Computed values

Calculations on Ta2LiAgO6 (Cmmm) (keeping the NaLiTa2O6 lattice) with PBE yield a mh* (harmonic average over directions) of 0.878 m_e.

With PET-OMat-S (machine-learned potential), we obtain for AlTlPAs (R3m) (remark: without LO-TO splitting) a highest optical phonon frequency at Γ of 356 1/cm.

Calculations on Sn2AgAu2 (P3m1) (keeping the Pd2AgSn2 lattice) with RPBE yield an electronic density of states near the Fermi level (within about 0.2 eV) of 0.392 states/eV per atom.

With HSE06@PBE, we obtain for AlYO3 (R-3c) a calculated energy band gap of 7.0 eV.

With PBE, we obtain for NaSbTe2 (R-3m) (remark: doubtful: it includes the strain energy of another functional's geometry) an energy relative to the P3m1 phase of -110.2 meV atom⁻¹.

With PBE+D3(BJ), we obtain for 3R-NbS2 (R3m) an electronic density of states near the Fermi level (within about 0.2 eV) of 0.859 states/eV per atom and an average Fermi velocity of 2.490 10⁵ m/s.

With LDA, we obtain for InNbO4 (Cmmm) an electron effective mass of 0.63 m_e.

With r2SCAN, we obtain for rock-salt YAs (Fm-3m) an atomic volume of 25 Å³ per atom. Experiment gives it a volume of 24.21 Å³/atom (diffraction).

With PET-OMat-S (machine-learned potential), we obtain for SnHgSe2 (R-3m) a lowest zone-center optical phonon frequency (negative if imaginary) of 39.96 1/cm.

With LAK, we obtain for chalcopyrite MgSiN2 (I-42d) an atomic volume of 11 Å³ per atom.

Calculations on paraelectric TaLiO3 with MACE-MPA-0 (machine-learned potential) yield a formation energy from the elements of -2.9 eV per atom. In experiments on TaLiO3 (hexagonal, R3c), the formation enthalpy is -1419.2 kJ/mol (298 K).

Calculations on Fe2SrP4O14 (P-1) (spins antiparallel between neighbouring (001) planes) with r2SCAN yield a magnetic moment of 0.0 Bohr magnetons per atom.

With PBE, we obtain for ordered PtGe0.5Si0.5 (P2_1/m) (keeping the Ni2GeSi lattice) an electronic density of states near the Fermi level (within about 0.2 eV) of 0.195 states/eV per atom.

With PBE, we obtain for ordered W0.5Mo0.5Co3 (P-6m2) (+1.6% biaxial strain parallel to (11-20)) a calculated energy band gap of 0.0 eV.

Calculations on hcp Pt (P6_3/mmc) (+3% biaxial strain parallel to (0001)) with MACE-MPA-0 (machine-learned potential) yield a lowest zone-center optical phonon frequency (negative if imaginary) of 19.83 1/cm.

With PBE, we obtain for Zn3Ge3P4Br4 (Imm2) an electronic density of states near the Fermi level (within about 0.4 eV) of 0.293 states/eV per atom.

With PET-OMAD-S (machine-learned potential), we obtain for cubic perovskite TiSrO3 (+0.8% biaxial strain parallel to (110)) an E(ε) − E(0) of 1.676 meV atom⁻¹ and a mean biaxial stress (tension positive) of 2.801 GPa.

Calculations on ordered Mg0.5Zn0.5WO4 (P2) ([001] axis strained uniaxially by +1.2%) with PBEsol yield an atomic volume of 11 Å³ per atom.

Calculations on MoSnTe4 (P2/m) with r2SCAN+rVV10 yield an atomic volume of 29 Å³ per atom.

With HSE06, we obtain for As2FeAlO6 (R3m) a highest spin moment of any atom of 4.213 μB.

Calculations on InAl2Bi3 (P3m1) with PET-OMat-S (machine-learned potential) yield a lowest zone-center optical phonon frequency (negative if imaginary) of 21.49 1/cm.

Calculations on ordered In0.25Ga0.75Se (P3m1) with SevenNet-l3i5+D3(BJ) (machine-learned potential) yield a C44 of 7.52 GPa and a polycrystalline Poisson's ratio ν (Hill average) of 0.306.

With optB88-vdW, we obtain for TiSbSe2Te2 (Pm) (remark: doubtful: it relaxed to a cell whose proportions differ from the given one's by over 8%) an atomic volume of 29 Å³ per atom.

Calculations on NiCr3Li4O8 (C2/m) with PBE+U yield a formation energy from the elements of -2.2 eV per atom.

Calculations on Ti3Mg2O8 (P6_3mc) ([0001] axis strained uniaxially by +0.75%) with rigid-ion Morse (force field) yield an E(ε) − E(0) of 0.272 meV atom⁻¹ and a uniaxial normal stress (compression negative) of 1.025 GPa.

With r2SCAN, we obtain for vacancy-ordered double perovskite ZrRb2Cl6 (Fm-3m) a density of 2.979 g/cm3, an average distance from each atom to its closest neighbor of 2.723 angstrom, a cell parameter a of 10.19 angstrom and a mean Zr-site bond distance (CN = 6) of 2.472 angstrom. In the lab, it shows a density of 2.94 g/cm³ (298 K) and a = 10.2 Å (K2PtCl6 type (J1_1)).

With PBE+D3, we obtain for Zn2SSe (P-4m2) (remark: doubtful) an atomic volume of 21 Å³ per atom.

Calculations on AuPt3 (Pm-3m) (keeping the Fe3Au lattice) with AM05 (remark: doubtful) yield an electronic density of states near the Fermi level (within about 0.2 eV) of 0.872 states/eV per atom.

With LDA+SOC, we obtain for rhombohedral SnTe a calculated energy band gap of 0.2 eV. In the lab, SnTe (Fm-3m) shows a band gap of 0.3 eV (0 K).

Calculations on GeBi2S2Te2 (I-4m2) with AM05 yield a calculated energy band gap of 0.0 eV.

Calculations on ScBaSiH (P3m1) (keeping the BaAlSiH lattice) with PBE yield a calculated energy band gap of 0.9 eV.

With LDA, we obtain for In2GaSb3 (P3m1) an atomic volume of 32 Å³ per atom.